DFT results

sodium indate (NaInO2) in #166, uniaxially strained by -0.8% along [1-100] | HSE06 hybrid DFT | computed minimum direct band gap 3.662 eV | energy difference ΔE with respect to the unstrained lattice 0.610 meV per atom | uniaxial stress σ (positive in tension) -1.634 GPa; vs expt.: unstrained NaInO2 (rhombohedral delafossite, R-3m): band gap 3.9 eV (powder, diffuse reflectance spectroscopy)
In7Te10 in R32, at 4.5 GPa | GGA-PBEsol | hole effective mass m_h* harmonically averaged over directions 0.966 m_0
C20H14N2O8 in #2, at 4 GPa | rVV10 | average volume per atom 8.3 A^3/atom; vs expt.: C20H14N2O8 (P-1) at ambient pressure: volume 9.84 Å³/atom (296 K, diffraction)
gallium(III) sulfide (Ga2S3) in #109, +2% strain along [001], no Poisson relaxation | GGA-PBEsol | CBM effective mass 0.26 m_0
NiAs-type scandium monotelluride, [1-100]–[11-20] shear strain: +1.5% | r2SCAN meta-GGA (remark: doubtful) | Fermi-surface average of v_F 2.984 10⁵ m/s
Mn2Ag2AsS6 in #12, ordered C2/m structure with 56% unlike-atom pairs | GGA-PBEsol | DOS within ~0.4 eV of E_F 0.448 states/eV per atom | spin polarization around the Fermi energy -39.96 %
ScInS2 in #160, at 2 GPa | GGA-PBEsol | average volume per atom 20.7 A^3/atom
K5CuBi2 in R-3m | r2SCAN meta-GGA | enthalpy of formation -0.42 eV atom⁻¹
KNaMnH6 in #129 | GGA-PBEsol | longitudinal acoustic velocity (polycrystalline average) 4.275 km s⁻¹ | transverse wave speed c_T in a polycrystalline solid 2.404 km s⁻¹ | Debye temperature Θ_D from the average sound velocity 343.9 K
C18H4Cl4As4S4 in #2, +3% strain along [001], no Poisson relaxation | PET-OMat-S+D3(BJ) (machine-learned potential) | energy difference ΔE with respect to the unstrained lattice 3.001 meV per atom | uniaxial stress σ (positive in tension) 1.813 GPa
cesium lead triiodide (CsPbI3) in #63, +1.6% (001) biaxial strain | WC | average volume per atom 45.0 A^3/atom; vs expt.: unstrained CsPbI3 (Pnma): volume 47.46 Å³/atom (295 K, diffraction)
La3LuPt4Sn2 in #38 | GGA-PBEsol | ρ_calc 11.61 g/cm³ | average nearest-neighbor distance 2.871 Å | a 3.773 Å | lattice constant b 11.09 Å | unit-cell edge length c 11.01 Å | average distance from the Pt site to its first coordination shell 2.982 Å
pyrite-type PbO2 in Pa-3, +2% uniaxial strain along [111] | DFT-LDA | energy difference ΔE with respect to the unstrained lattice 2.810 meV per atom | uniaxial stress σ (positive in tension) 3.823 GPa
ScNi2Si3 in #139, uniaxially strained by +3% along [100] | GGA-PBEsol | average volume per atom 14.1 A^3/atom
CaCu3Si2 in #12 | vdW-DF-cx (remark: doubtful: it includes the strain energy of another functional's geometry) | total energy with respect to the P6/mmm structure -63.50 meV per atom
PtCu3Al in #44 | optPBE-vdW | DOS within ~0.2 eV of E_F 0.323 states/eV per atom
Ag2ScAlSTe3 in P1 | r2SCAN meta-GGA | average volume per atom 29.5 A^3/atom
C10H7Sb3 in #2 | r²SCAN+D3(BJ) (remark: without LO-TO splitting) | highest optical phonon frequency at Γ 3174 cm-1
TaMo2C2 in #166 | r2SCAN meta-GGA | enthalpy of formation -0.33 eV atom⁻¹
MnRu2Co in #139 | SevenNet-l3i5 (machine-learned potential) (remark: not the ground state) | enthalpy of formation 0.09 eV atom⁻¹
IrCo3 in #221 | r²SCAN+SOC | largest local magnetic moment (spin contribution) 2.070 μB | maximum on-site orbital magnetic moment (absolute value) 0.118 μB
Mn3CoIn4 in #123 | GGA-PBEsol | average volume per atom 16.0 A^3/atom
La2OSeF2 in #166, at 4 GPa | GGA-PBEsol | computed minimum direct band gap 2.896 eV
Hf2Mo3N4 in #164 | r2SCAN meta-GGA | ρ_calc 11.21 g/cm³ | average nearest-neighbor distance 2.173 Å | a 3.105 Å | unit-cell edge length c 12.43 Å | average distance from the Mo site to its first coordination shell 2.190 Å
NbPt4SSe9 in #156 | r²SCAN+rVV10 | ρ_calc 8.247 g/cm³ | average nearest-neighbor distance 2.517 Å | a 3.673 Å | unit-cell edge length c 27.85 Å | Nb-site bond length averaged over the 6 nearest neighbours 2.589 Å
Mg4S2SeTe in P3m1 | GGA-PBEsol | CBM effective mass 0.22 m_0
BeCN2 in #122, -0.75% (001) biaxial strain | GGA-PBEsol | average volume per atom 9.2 A^3/atom
Ta6W5Mo in #71 | EAM (force field) | average volume per atom 16.8 A^3/atom
SrY4Te5 in #166 | GGA-PBEsol | enthalpy of formation -1.44 eV atom⁻¹
BaZnHgGa2 in #44 | HSE06 hybrid DFT (remark: without LO-TO splitting) | highest optical phonon frequency at Γ 173 cm-1
Hf2V3Co in R-3m, at 5 GPa | r2SCAN meta-GGA | average volume per atom 15.0 A^3/atom
In2BiP in #115 | GGA-PBEsol | stiffness matrix element C44 19.92 GPa | ν_VRH 0.333 | longitudinal acoustic velocity (polycrystalline average) 3.373 km s⁻¹ | transverse wave speed c_T in a polycrystalline solid 1.688 km s⁻¹ | Debye temperature Θ_D from the average sound velocity 179.1 K